Calculations on monoclinic IrNiGeSi (No. 6) with DFT-LDA yield a near-Fermi-level density of states (DOS, window half-width ≈ 0.2 eV) of 0.356 states/eV per atom.
Calculations on orthorhombic ordered Na$_{0.5}$Li$_{0.5}$BiO$_{3}$ (No. 65) with r2SCAN meta-GGA (remark: doubtful) yield a near-Fermi-level density of states (DOS, window half-width ≈ 0.2 eV) of 0.056 states/eV per atom.
With DFT (PBEsol), we obtain for A15 trimolybdenum silicide (No. 223) (-3% biaxial strain in the (110) plane, other dimensions held) (remark: doubtful) a near-Fermi-level density of states (DOS, window half-width ≈ 0.2 eV) of 0.376 states/eV per atom.
Calculations on WTiO4 (Cmmm) (+2% biaxial strain in the (010) plane, other dimensions held) with DFT (PBE) yield a near-Fermi-level density of states (DOS, window half-width ≈ 0.2 eV) of 0.692 states/eV per atom, a strain energy per atom of 16.00 meV per atom and a mean in-plane stress σ$_{∥}$ (positive = tensile) of 11.34 GPa.
Calculations on HfNbN2 (C2/m) (-1.2% uniaxial strain along [100]) with DFT (PBEsol) yield a near-Fermi-level density of states (DOS, window half-width ≈ 0.2 eV) of 0.342 states/eV per atom.
Calculations on monoclinic LiZr$_{2}$S$_{4}$ (No. 12) (-2.4% biaxial strain in the (100) plane) with DFT (PBEsol) yield a near-Fermi-level density of states (DOS, window half-width ≈ 0.2 eV) of 0.281 states/eV per atom, a strain energy per atom of 12.31 meV per atom and a mean in-plane stress σ$_{∥}$ (positive = tensile) of -4.375 GPa.
Calculations on trigonal SnReSe$_{4}$ (No. 156) (at 0.5 GPa) with rev-vdW-DF2 yield a near-Fermi-level density of states (DOS, window half-width ≈ 0.2 eV) of 0.498 states/eV per atom, a spin polarization ratio near the Fermi energy of 53.82 % and a highest spin magnetic moment among all atomic sites of 0.836 μ_B.
Calculations on fcc yttrium dihydride with optB88-vdW yield a near-Fermi-level density of states (DOS, window half-width ≈ 0.2 eV) of 0.226 states/eV per atom, a mean Fermi velocity ⟨v$_{F}$⟩ of 6.370 10⁵ m/s, a G$_{VRH}$ of 55.43 GPa, a VRH Young's modulus of 138.4 GPa, a second-order elastic constant C$_{11}$ of 141.5 GPa and a second-order elastic constant C$_{12}$ of 66.71 GPa. In the lab, it shows a shear modulus of 56.6 GPa (polycrystal, resonant ultrasound spectroscopy) and a Young's modulus of 139 GPa (polycrystal, resonant ultrasound spectroscopy).
With DFT (PBEsol), we obtain for Ni2GeSi (P21/m) (+0.8% biaxial strain in the (100) plane) a near-Fermi-level density of states (DOS, window half-width ≈ 0.2 eV) of 0.298 states/eV per atom.
With r2SCAN+D3(BJ), we obtain for rock-salt SiC (Fm-3m) a near-Fermi-level density of states (DOS, window half-width ≈ 0.2 eV) of 0.087 states/eV per atom.
With DFT (PBEsol), we obtain for Pr2CuO4 (I4/mmm) (remark: doubtful: the cells may be in different spin or electronic states, so their differences needn't come from the stated change) a near-Fermi-level density of states (DOS, window half-width ≈ 0.2 eV) of 1.935 states/eV per atom and a spin polarization ratio near the Fermi energy of 96.32 %.
With r2SCAN meta-GGA, we obtain for tetragonal PbCdTe$_{2}$ (No. 123) (at 1.5 GPa) a near-Fermi-level density of states (DOS, window half-width ≈ 0.2 eV) of 0.175 states/eV per atom and a mean Fermi velocity ⟨v$_{F}$⟩ of 5.493 10⁵ m/s.